Computed values

[DFT-r2SCAN] iron monostannide in #51: atomic volume = 18.5 A^3/atom; vs observed: FeSn (P6/mmm): volume 18.15 Å³/atom (diffraction)
[r²SCAN+rVV10] MnSe4U in #10: atomic volume = 25.9 A^3/atom
[DFT-r2SCAN] B4Ni in #166: atomic volume = 7.3 A^3/atom
[DFT-r2SCAN] FeLa2RhSi2 in #115: atomic volume = 21.0 A^3/atom
[DFT-r2SCAN] B4Nb3Ru10Y3 in #38: atomic volume = 14.2 A^3/atom
[DFT-r2SCAN] Ca2MgZn4Ge3 in P-4m2: atomic volume = 19.3 A^3/atom
[r²SCAN+rVV10] Sr6TeSe2S3 in C2/m: atomic volume = 29.8 A^3/atom
[DFT-r2SCAN] Pb3Si2B6O16 in P-1: atomic volume = 10.9 A^3/atom
[DFT-r2SCAN] AlPd6Pt2 in #12: atomic volume = 14.8 A^3/atom
[DFT-r2SCAN] Ga2LaZn4 in #65: atomic volume = 18.0 A^3/atom
[DFT-r2SCAN] Hf3Fe8Ga in R3m: atomic volume = 14.0 A^3/atom
[r²SCAN+U] O5SnSrV in #15: atomic volume = 13.8 A^3/atom
[DFT-r2SCAN] Ca5Zn2In in I4/mcm: atomic volume = 30.4 A^3/atom
[r²SCAN+rVV10] BaGaSbF in P4/nmm: atomic volume = 24.3 A^3/atom
[r²SCAN+rVV10] Tl3Tb2SbSe6 in C2/m: atomic volume = 28.6 A^3/atom
[DFT-r2SCAN] BaCu2P2 in #139: atomic volume = 19.2 A^3/atom
[r²SCAN+rVV10] C10H8FNO2S in P-1: atomic volume = 10.1 A^3/atom; vs observed: volume 10.51 Å³/atom (113 K, diffraction)
[DFT-r2SCAN] Cs3TcH8 in I-42m: atomic volume = 17.0 A^3/atom
[DFT-r2SCAN] Sc2Ru2Al in Immm: atomic volume = 17.6 A^3/atom
[r²SCAN+rVV10] CsKS2SiTe in #12: atomic volume = 33.1 A^3/atom
[r²SCAN+U] CrVO3 in P1: atomic volume = 9.9 A^3/atom
[DFT-r2SCAN] Hf2ZrInB in P4/mmm: atomic volume = 19.6 A^3/atom
[DFT-r2SCAN] InRhY4 in #15: atomic volume = 27.8 A^3/atom
[DFT-r2SCAN] FeCoB2 in Pmc21: atomic volume = 7.8 A^3/atom